FeSi in Pm-3m / PBEsol / calculated band gap: 0.00 eV [expt.: FeSi (P213): band gap = 0.06 eV (electrical transport)]
YSnSbO6 in P321 / HSE06 / calculated minimum vertical gap between the valence and conduction bands: 4.67 eV / bandgap calculated with spin–orbit coupling (SOC): 4.59 eV / theoretical density: 6.16 g/cm^3 / decomposition energy ΔE<sub>d</sub> (compound minus competing phases): -5 meV per atom
VTiC<sub>2</sub> in R-3m, No. 166 / isotropic Eliashberg theory in PBEsol / superconducting transition temperature from isotropic Eliashberg theory: 2.6 K
Pb2Ta3S6 in P-3m1 / vdW-DF-cx / E<sub>form</sub>: -0.96 eV atom⁻¹
GeTe in P6<sub>3</sub>mc, No. 186 / HSE06+D3 / calculated band gap: 0.69 eV [expt.: GeTe (amorphous): optical gap = 0.5 eV (300 K, photon energy where absorption coefficient is 100 cm-1, optical absorption)]
LiOH in I-42d / r2SCAN / net magnetization: 0.00 μ_B/atom
Ti<sub>6</sub>CO<sub>2</sub> in P-31m, No. 162 / r2SCAN / net magnetization: 0.00 μ_B/atom
LiRbCl<sub>2</sub> in Cmcm, No. 63 / r²SCAN, of the electrons alone, at long wavelengths / birefringence δ: 0.005 / index of refraction: 1.554
Ge<sub>2</sub>TeSe in R3m, No. 160 / HSE06 / calculated band gap: 0.76 eV
TaHfTe in P4/nmm, No. 129 / r²SCAN+rVV10 / V/N: 22.9 Å^3/atom
chalcopyrite ZnSiP<sub>2</sub> / a calculation of effective masses (r²SCAN on HSE06's structure, without spin-orbit coupling) / minimum eigenvalue of the hole effective-mass tensor: 0.41 m_0 / highest hole effective mass in any crystal direction: 0.50 m_0 / splitting between the top two valence bands at the VBM: 0.15 eV / minimum interband spacing to the next-higher band over near-edge electron states: 0.42 eV / minimum splitting between the top two valence bands near the VBM: 0.08 eV / mean m* of the heavier charge carrier (r²SCAN): 0.47 m_0 [expt.: hole mass = 0.4 m_e]
HgCsCl<sub>3</sub> in I4/mcm, No. 140 / r²SCAN+rVV10 / net magnetization: 0.00 μ_B/atom